Computed values

[PBEsol] lithium fluoride: volume = 8.0 Å³/atom; vs measured: volume 8.17 Å³/atom (diffraction)
[PBE+D3] rock-salt barium monosulfide (Fm3̄m), (110) in-plane biaxial strain of -2.4%: volume = 31.5 Å³/atom; vs measured: unstrained BaS (Fm-3m): volume 32.58 Å³/atom (diffraction)
[SevenNet-l3i5 (machine-learned potential)] B2 CoAl (Pm-3m), +1.5% uniaxial strain along [110] (remark: without LO-TO splitting): top optical phonon = 309 cm-1
[PBEsol] nickel beryllide (Pm3̄m): density = 6.517 g/cm³, mean distance to the nearest neighbour = 2.238 Å, lattice constant a = 2.584 Å, mean distance from the Be site to its 8 nearest neighbours = 2.238 Å; vs measured: density 6.25 g/cm³ (B2), a = 2.608 Å (CsCl type (B2))